Within PBEsol, orthorhombic InAlPAs (Pmm2) (-1.5% uniaxial strain along [001]) is found to have a volume of 23.9 Å³ per atom. Within OFR2, Ti2GeN (P63/mmc) is found to have a density of states within about 0.2 eV of the Fermi level of 0.526 states/eV per atom. AgZn5 (F-43m) was studied in PBEsol, where its volume equals 14.5 Å³ per atom. Ge4SnSe2Te3 (R-3m) was studied in r2SCAN, where its formation energy equals -0.10 eV per atom. Within r2SCAN+D3(BJ), matlockite-type bismuth oxide bromide is found to have a volume of 20.9 Å³ per atom. Measurements on it find a volume of 20.64 Å³/atom (diffraction). Within PBEsol, tetragonal Ta3Mn2Ag (P4/mmm) (on the lattice of Hf3Mn2Ag) is found to have a calculated band gap of 0.00 eV. rhombohedral Ba4N2BrI (R-3m) was studied in MACE-MPA-0 (machine-learned potential), where its shear modulus (Hill average) equals 14.99 GPa, its Young's modulus (Hill average) equals 39.61 GPa, its elastic constant C11 equals 54.12 GPa, its elastic constant C12 equals 31.69 GPa, its elastic constant C13 equals 24.33 GPa and its elastic constant C33 equals 62.40 GPa. elpasolite Cs2NaYbCl6 was studied in r2SCAN+rVV10 (remark: doubtful), where its hole mass (harmonic mean over directions) equals 1.682 m_e. rhombohedral SrTiH4 (R-3m) (at 8 GPa) was studied in r2SCAN, where its density of states within about 0.2 eV of the Fermi level equals 0.295 states/eV per atom. Within PBEsol, orthorhombic magnesium tetraboride (Pnma) is found to have a hole mass (harmonic mean over directions) of 0.269 m_e. Within PBEsol, rhombohedral SrSnF6 (R-3) is found to have a calculated smallest direct gap of 5.622 eV. C18H10Cl2O2S2 (P-1) was studied in rVV10, where its volume equals 11.0 Å³ per atom. Measurements on it find a volume of 11.20 Å³/atom (130 K, diffraction). Ti6AlPb (P-6m2) was studied in MS-PBEl (remark: doubtful: it includes the strain energy of another functional's geometry), where its formation energy equals -0.19 eV per atom. Within LDA, orthorhombic Ti2VReS8 (Imm2) is found to have a density of states within about 0.4 eV of the Fermi level of 0.313 states/eV per atom. Within HSE06+D3, NbF5 (P4/n) (at 6 GPa) is found to have a volume of 11.8 Å³ per atom. When NbF5 (C2/m) at ambient pressure is measured, the volume is 14.72 Å³/atom (diffraction). TiMoPtSi3 (Amm2) (+2.4% uniaxial strain along [001], other dimensions held) was studied in mBEEF, where its density of states within about 0.2 eV of the Fermi level equals 0.539 states/eV per atom. cubic NiZn7 (Fm-3m) (-3.6% biaxial strain in the (111) plane) was studied in PET-OMAD-S (machine-learned potential), where its energy relative to the unstrained cell equals 18.90 meV/atom and its mean in-plane stress, positive in tension equals -7.752 GPa. tetragonal PbZnSe2 (I-42d) was studied in LDA, where its calculated band gap equals 0.92 eV. monoclinic benzene (C6H6) (at 4 GPa) was studied in non-SCC DFTB+LJ (tight binding), where its calculated smallest direct gap equals 5.382 eV. rhombohedral tungsten disulfide (+4.5% shear strain between [1-100] and [11-20]) was studied in r2SCAN, where its hole mass (harmonic mean over directions) equals 0.707 m_e. Experimentally, WS2 (single-layer 2H, P63/mmc) has a hole mass of 0.45 m_e (monolayer, doped, 85 K, ARPES). tetragonal AgCu2Br4 (P-42m) (at 1 GPa) was studied in MACE-MPA-0 (machine-learned potential), where its volume equals 27.4 Å³ per atom. Within HSE06, rhombohedral KMg4As3 (R-3m) is found to have an electron effective mass of 0.15 electron masses. Ba2In (P-62m) was studied in HSE12, where its lowest optical phonon at the zone centre (negative if imaginary) equals 26.86 cm⁻¹. MoRuCoAl (Pmmm) (on the lattice of TaRuCoAl) was studied in r2SCAN, where its density of states within about 0.2 eV of the Fermi level equals 0.378 states/eV per atom, its mean Fermi velocity equals 5.050 10⁵ m/s, its spin polarisation near the Fermi level equals 50.59 %, its largest spin moment on one atom equals 1.585 μB and its orbital moment of the most magnetic element equals 0.062 μB. Within r2SCAN, BaPbTaNbO6 (F-43m) is found to have a density of 8.745 g/cm³, a mean distance to the nearest neighbour of 2.197 Å, a lattice constant a of 8.156 Å and a mean distance from the Pb site to its 12 nearest neighbours of 2.884 Å. Within PBEsol+SOC, cubic WCo2 (Fd-3m) is found to have a magnetic moment of 0.28 μB per atom. tetragonal MgSn5O6 (P4mm) (+2% biaxial strain in the (001) plane) was studied in r2SCAN, where its hole mass (harmonic mean over directions) equals 1.475 m_e. orthorhombic MoFe2B4 (Immm) was studied in LDA, where its density of states within about 0.2 eV of the Fermi level equals 0.561 states/eV per atom, its spin polarisation near the Fermi level equals -47.99 % and its largest spin moment on one atom equals 0.602 μB. orthorhombic Sc2MnZn (Cmmm) (spins 120° spiral) was studied in PBEsol, where its density of states within about 0.4 eV of the Fermi level equals 1.262 states/eV per atom, its largest spin moment on one atom equals 1.312 μB and its energy relative to the parallel start equals 72.34 meV per Mn atom. tetragonal silver thiogallate (P-4m2) was studied in PET-OMat-S (machine-learned potential), where its bulk modulus equals 61 GPa. In experiments on AgGaS2 (chalcopyrite, I-42d), the bulk modulus is 60 GPa. trigonal CGe13Si2 (P3m1) (+1% biaxial strain in the (0001) plane) was studied in GFN1-xTB (tight binding), where its density of states within about 0.4 eV of the Fermi level equals 0.135 states/eV per atom, its energy relative to the unstrained cell equals 2.263 meV/atom and its mean in-plane stress, positive in tension equals 1.543 GPa. Within HSE06+D3, rhombohedral magnesium thioaluminate (R-3m) is found to have an elastic constant C33 of 36.44 GPa, an elastic constant C44 of 8.33 GPa and a Poisson's ratio (Hill average) of 0.271.